Computed values

According to DD-r²SCANH, an Al_In center (site 1 of 7) in ordered In0.875Ga0.125Se0.625S0.375 (space group P3m1, No. 156) (4.76% Al doping) has a calculated largest energy gap near the Fermi level of 1.575 eV and a calculated energy gap between occupied and unoccupied states of 1.575 eV.
According to mTASK, P substituting for Se (next to 4 Zn) in MgZnSSe (space group Cm) (16.7% P) has a calculated largest energy gap near the Fermi level of 3.857 eV and a calculated energy gap between occupied and unoccupied states of 0.000 eV.
At the GW (G0W0@HSE06) level, yttrium silver tin telluride (YAgSnTe3) (space group P21/m, No. 11) shows a calculated largest energy gap near the Fermi level of 1.436 eV and a calculated energy gap between occupied and unoccupied states of 1.436 eV.
At the rVV10 level, an In_Al center (site 2 of 2) in ordered Ga0.75Al0.25Se (space group P3m1, No. 156) (25% In doping) shows a calculated largest energy gap near the Fermi level of 0.351 eV and a calculated energy gap between occupied and unoccupied states of 0.351 eV.
According to r²SCANh, Al substituting for Zn in Sr2ZnNSb (space group P21/m) (1 in 8) (remark: doubtful: the cell's symmetry or starting geometry may have kept it from a lower structure) has a calculated largest energy gap near the Fermi level of 0.530 eV.
According to hybrid DFT (HSE06), a Mg_Te center (site 5 of 5) in indium telluride (In7Te10) (space group R32, No. 155) (1/20 substitution) (remark: doubtful: a label or description may not fit the structure that was computed) has a calculated largest energy gap near the Fermi level of 0.909 eV and a calculated energy gap between occupied and unoccupied states of 0.909 eV.
According to hybrid DFT (HSE06), a neutral H_i center in CrLaP2O8 (space group P-3, No. 147) (supercell size: 36 atoms) has a calculated largest energy gap near the Fermi level of 2.547 eV, a calculated energy gap between occupied and unoccupied states of 2.547 eV, a net spin magnetisation per cell of 10 Bohr magnetons and a maximum local spin moment of 3.345 Bohr magnetons.
According to B3LYP, scheelite-type BaWO4 (space group I41/a) has a calculated largest energy gap near the Fermi level of 6.633 eV and a calculated energy gap between occupied and unoccupied states of 6.633 eV.
In experiments on undoped Cu2MgSiS4 (Pmn21), the band gap is 3.2 eV (powder, UV/Vis/NIR diffuse reflectance). According to DFT (r2SCAN), a Cd_Cu center in wurtzite-stannite Cu2MgSiS4 (1/8 substitution) has a calculated largest energy gap near the Fermi level of 1.638 eV and a calculated energy gap between occupied and unoccupied states of 0.000 eV.
At the r²SCANh level, Br substituting for Se in HfPtS2Se2 (space group P-3m1) (1 in 8) shows a calculated largest energy gap near the Fermi level of 0.881 eV and a maximum local spin moment of 0.113 Bohr magnetons.
At the r²SCAN0 level, a Cl_F center (site 3 of 4) in thallium indium titanium fluoride (TlInTiF6) (space group Cm, No. 8) (1/24 substitution) (remark: doubtful: the cell isn't fully relaxed) shows a calculated largest energy gap near the Fermi level of 4.335 eV and a calculated energy gap between occupied and unoccupied states of 4.335 eV.
At the CAM-B3LYP level, a Br_Cl center (site 3 of 3) in lead palladium chloride (Pb2PdCl6) (space group P21/c, No. 14) (8.33% Br doping) shows a calculated largest energy gap near the Fermi level of 5.937 eV and a calculated energy gap between occupied and unoccupied states of 5.937 eV.
At the hybrid DFT (HSE06) level, a Zn_Na center (site 2 of 2) in potassium sodium bismuth bromide (KNa2BiBr6) (space group R3, No. 146) (1/6 substitution) shows a calculated largest energy gap near the Fermi level of 2.399 eV, a calculated energy gap between occupied and unoccupied states of 1.019 eV, a net spin magnetisation per cell of 1 Bohr magnetons and a maximum local spin moment of 0.430 Bohr magnetons.
At the mTASK level, Ge substituting for Al in AgZn2AlO4 (space group I-42m) (1 in 4) shows a calculated largest energy gap near the Fermi level of 1.204 eV and a calculated energy gap between occupied and unoccupied states of 0.000 eV.
According to DFT (r2SCAN), O substituting for F in RaFAt (space group P4/nmm) (1 in 8) has a calculated largest energy gap near the Fermi level of 3.212 eV and a calculated energy gap between occupied and unoccupied states of 0.336 eV.
According to hybrid DFT (HSE06), a neutral Va_Al center (site 5 of 5) in ordered In0.375Al0.625P0.125As0.875 (space group R3m, No. 160) (supercell size: 48 atoms) (remark: doubtful: the moment doesn't fit the electron count, so bands are partly filled on this k-mesh) has a calculated largest energy gap near the Fermi level of 0.720 eV, a calculated energy gap between occupied and unoccupied states of 0.000 eV, a net spin magnetisation per cell of 2 Bohr magnetons and a maximum local spin moment of 0.334 Bohr magnetons.
According to DSH, a F_O center (site 1 of 2) in lanthanum iron aluminum oxide (LaFeAl2O6) (space group R3, No. 146) (4.17% F doping) (remark: not the ground state; doubtful) has a calculated largest energy gap near the Fermi level of 3.195 eV.
At the DFT-PBEsol level, a neutral Sn vacancy in Zn2SnSe4 (space group I-42m) (35-atom cell) shows a calculated largest energy gap near the Fermi level of 1.084 eV and a calculated energy gap between occupied and unoccupied states of 1.084 eV.
According to DFT (LDA), a Si_Ge center in ordered BeSn0.5Ge0.5As2 (space group I-4, No. 82) (1/4 substitution) has a calculated largest energy gap near the Fermi level of 0.652 eV and a calculated energy gap between occupied and unoccupied states of 0.652 eV.
According to WC, a neutral Li interstitial in Ga7P4AsSb2 (space group Cm) (28-atom cell) has a calculated largest energy gap near the Fermi level of 0.354 eV and a calculated energy gap between occupied and unoccupied states of 0.000 eV.
According to hybrid DFT (HSE06), Bi substituting for Sn in Cu2CdSnS3Se (space group Cm) (1 in 4) (remark: doubtful: a hybrid seldom loses a moment, so this one has probably kept a false state from its start) has a calculated largest energy gap near the Fermi level of 0.773 eV, a calculated energy gap between occupied and unoccupied states of 0.000 eV, a net spin magnetisation per cell of 0.000 Bohr magnetons and a maximum local spin moment of 0.000 Bohr magnetons.
At the r²SCANh level, ordered Pb4SnSe2.5Te2.5 (space group P1, No. 1) shows a calculated largest energy gap near the Fermi level of 0.861 eV and a calculated energy gap between occupied and unoccupied states of 0.861 eV.
At the hybrid DFT (HSE06) level, Zn15CdS10Te6 (space group P3m1) (middle pair) shows a calculated largest energy gap near the Fermi level of 1.115 eV, a calculated energy gap between occupied and unoccupied states of 1.115 eV and an E_int of the pair (< 0 for attraction) of -0.037 eV.
At the hybrid DFT (HSE06) level, an As_Se center (site 2 of 2) in ordered CuAlS0.5Se1.5 (space group C2, No. 5) (1/18 substitution) shows a calculated largest energy gap near the Fermi level of 2.125 eV and a calculated energy gap between occupied and unoccupied states of 0.000 eV.